Calculated properties

SevenNet-0 (machine-learned potential) run on As2 Se3 V3 (P-62m) finished: heat of formation = -0.22 eV/atom
SevenNet-0 (machine-learned potential) run on F10 Hf1 Sr3 (Pmmm) finished: heat of formation = -3.77 eV/atom
revPBE run on bcc iron (Im-3m) finished: average volume per atom = 11.6 Å³ per atom; vs expt.: volume 11.78 Å³/atom (diffraction)
DFT-PBEsol run on O8 Ti3 V1 (Cmmm), -1.2% biaxial strain in the (001) plane finished: maximum spin magnetic moment on a single atom = 0.832 μ_B, strain energy per atom = 3.868 meV/atom, ⟨σ_∥⟩ (tension positive) = -4.671 GPa
r2SCAN+rVV10 run on Mn1 Ti1 Zr1 (Imma) finished: computed electronic band gap = 0.00 eV
DFT-PBE run on As1 Cl1 Cu1 La1 (R3m) finished: average volume per atom = 34.1 Å³ per atom
SevenNet-0 (machine-learned potential) run on Bi1 Ru1 Y1 (F-43m) finished: bulk elastic modulus = 84 GPa
GFN1-xTB (tight binding) run on titanium monocarbide (P-6m2) finished: average volume per atom = 10.5 Å³ per atom; vs expt.: TiC (Fm-3m): volume 10.13 Å³/atom (diffraction)